DFT results

| Compound | Space group | Case | Theory | Remark | Result | experimental value |
|---|---|---|---|---|---|---|
| GaAlBN3 | P3m1 | - | HSE06@PBE | - | calculated band-gap energy 4.3 eV | - |
| SrCoNO2 | P4/mmm | - | WC | - | magnetic moment per atom 0.1 μ_B/atom | - |
| PbI$_2$ | - | sheet | PET-OMat-S (machine-learned potential) | - | formation energy from the elements -0.8 eV atom⁻¹ | - |
| calcite-type ScBO$_3$ | - | - | revPBE | - | V/N 10 Å³ per atom | volume = 9.93 Å³/atom (diffraction) |
| ordered CdS$_{0.5}$Te$_{0.5}$ | P3m1 | +3% (0001) biaxial strain | r2SCAN+D3(BJ) | - | calculated band-gap energy 0.6 eV | - |
| ordered RuGe$_{0.75}$Sn$_{0.25}$ | R3 | - | r2SCAN+rVV10 | doubtful: the gap is so narrow that the bands may be crossed or inverted | calculated minimum direct energy gap 0.223 eV | - |
| ordered Cd$_{0.8}$Hg$_{0.2}$Te | R3m | - | r2SCAN+D4 | doubtful: it includes the strain energy of another functional's geometry | formation energy from the elements -0.5 eV atom⁻¹ | - |
| TiBiRu2O6 | R3 | - | GGA-PBEsol | - | crystallographic density D$_x$ 8.003 g/cm3; mean distance to the closest neighbouring atom 2.008 angstrom; a 5.129 angstrom; lattice constant c 15.16 angstrom; Ru-site bond length averaged over the 6 nearest neighbours 2.077 angstrom | - |
| ordered MgSn$_{0.5}$Ge$_{0.5}$O$_3$ | Cm | +1.6% (100) biaxial strain | GGA-PBEsol | - | V/N 12 Å³ per atom | - |
| MoSnS$_4$ | - | sheet | rVV10 | - | vacuum work function 5.9 eV | - |
| ordered Mg$_{0.5}$Zn$_{0.5}$O | Pmc2$_1$ | - | HSE06@PBE | - | calculated minimum direct energy gap 3.736 eV | Mg0.5Zn0.5O (alloy, P63mc): band gap = 4.5 eV (film) |
| BaPbZr2O6 | Pmm2 | +1.5% biaxial strain in the (001) plane | HSE06@PBE | - | calculated band-gap energy 4.8 eV | - |